DFT results

BaBi$_2$O$_4$ (C2/m, monoclinic) was studied in r²SCAN+rVV10, where its cell volume per atom equals 18.9 Å³/atom.
Within r²SCAN, Ru$_3$Rh$_7$ (C2/m, monoclinic) is found to have a cell volume per atom of 13.7 Å³/atom.
Within r²SCAN, La$_2$MgTiO$_6$ (R$\bar{3}$, rhombohedral) is found to have a cell volume per atom of 12.1 Å³/atom. As measured, La2MgTiO6 (P21/c) has a volume of 12.10 Å³/atom (diffraction).
Within r²SCAN+U, Cu32Hg15SnO64 (I-4) is found to have a cell volume per atom of 11.0 Å³/atom.
Mn$_2$Ge$_3$O$_8$ (C2/m, monoclinic) was studied in r²SCAN+U, where its cell volume per atom equals 10.7 Å³/atom.
Within HSE06, ordered BeSiSb$_{0.125}$As$_{0.375}$P$_{1.5}$ (C2, monoclinic) is found to have a cell volume per atom of 17.4 Å³/atom.
Within r²SCAN, Ca$_5$Ac$_2$ (I4/mmm, tetragonal) is found to have a cell volume per atom of 44.1 Å³/atom.
Within r²SCAN, PtGa$_{24}$B$_7$N$_{32}$ (P1, triclinic) is found to have a cell volume per atom of 10.3 Å³/atom.
Gd3Sc5O12 (Ia-3d) was studied in r²SCAN, where its cell volume per atom equals 13.3 Å³/atom.
Within HSE06, Ti$_2$VO$_4$ (Fdd2, orthorhombic) is found to have a cell volume per atom of 10.5 Å³/atom.
Within r²SCAN, CeTc4P2 (Cmmm) is found to have a cell volume per atom of 15.9 Å³/atom.
CsTaS3 (P63mc) was studied in r²SCAN, where its cell volume per atom equals 28.8 Å³/atom.
Within r²SCAN+U+rVV10, AgVP$_2$Se$_6$ (P1, triclinic) is found to have a cell volume per atom of 23.6 Å³/atom. Measurements on AgVP2Se6 (C2) find a volume of 23.35 Å³/atom (diffraction).
Within r²SCAN, cherepanovite (RhAs) is found to have a cell volume per atom of 15.6 Å³/atom. When it is measured, the volume is 15.09 Å³/atom (diffraction).
Au2InGa (P21/m) was studied in r²SCAN+rVV10, where its cell volume per atom equals 19.3 Å³/atom.
Pd$_3$Pt$_4$Al (I4/mmm, tetragonal) was studied in r²SCAN+rVV10, where its cell volume per atom equals 14.7 Å³/atom.
RbTiSe$_2$ (R$\bar{3}$m, rhombohedral) was studied in r²SCAN+rVV10, where its cell volume per atom equals 25.0 Å³/atom.
Within r²SCAN+rVV10, TiTaSe$_4$ (P2/m, monoclinic) is found to have a cell volume per atom of 22.1 Å³/atom.
SrCu$_4$F$_{12}$ (Im$\bar{3}$, cubic) was studied in r²SCAN, where its cell volume per atom equals 13.1 Å³/atom.
Within r²SCAN+rVV10, MgHg$_2$Te$_3$ (Cc, monoclinic) is found to have a cell volume per atom of 34.2 Å³/atom.
Within r²SCAN, LaMg$_6$Sn$_2$ (P$\bar{3}$m1, trigonal) is found to have a cell volume per atom of 24.5 Å³/atom.
Ag$_2$MgGeSe$_4$ (I$\bar{4}$, tetragonal) was studied in r²SCAN+rVV10, where its cell volume per atom equals 25.4 Å³/atom.
Within r²SCAN, Pt$_3$B$_2$ (R$\bar{3}$c, rhombohedral) is found to have a cell volume per atom of 12.3 Å³/atom.
Within r²SCAN, KHgSb (P6$_3$/mmc, hexagonal) is found to have a cell volume per atom of 34.6 Å³/atom.